Computed values

[GGA-PBEsol] LaPd2As2 in I4/mmm, +3% biaxial strain in the (001) plane: theoretical band gap = 0.00 eV; vs observed: unstrained LaPd2As2 (ThCr2Si2 type, collapsed tetragonal, I4/mmm): band gap 0 eV (a metal, no gap)
[GGA-PBEsol] BaAg2Se2 in #164: volume = 25.5 Å³ per atom
[GGA-PBEsol] antifluorite Mg2Sn in Fm-3m: volume = 25.5 Å³ per atom; vs observed: volume 25.80 Å³/atom (diffraction)
[PBEsol+SOC] Nb4AsP3 in #5, -3% strain applied along the [010] axis (remark: doubtful): density of states within about 0.2 eV of the Fermi level = 0.120 states/eV per atom